Calculated properties

| Formula | Symmetry | Case | Functional | V/N [Å3/atom] | lab value |
|---|---|---|---|---|---|
| In1 Pd4 | Imma | - | PBEsol | 16 | - |
| Ag1 Cu2 In4 | R-3m | - | HISS | 21 | - |
| Ba2Cd4InSi3 | P-4m2 | - | PET-OMat-S (machine-learned potential) | 26 | - |
| As1 Pd1 Rh1 | P4/nmm | -0.8% strain applied along the [100] axis | r2SCAN | 16 | - |
| Li1 Rh7 | Fm-3m | - | r2SCAN+D3(BJ)-ATM+SOC | 13 | - |
| Se8 Sn1 Tl4 | R3m | -2.25% strain applied along the [0001] axis | PET-OMAD-S+D3(BJ) (machine-learned potential) | 27 | - |
| Li1 Nb1 Te2 | P63/mmc | - | optB88-vdW | 23 | - |
| As7 B6 In1 | R3 | - | GFN1-xTB (tight binding) | 14 | - |
| C16H16N2O4 | P-1 | - | rVV10 | 9 | volume 9.40 Å³/atom (173 K, diffraction) |
| Pt1 S4 Zr1 | P2/m | -0.5% strain applied along the [001] axis | HSE06+D3 | 21 | - |
| V2Co4PtGeSi4 | I4mm | at 2.5 GPa | PBEsol | 11 | - |
| WPd12 | Im-3 | - | PBEsol | 15 | - |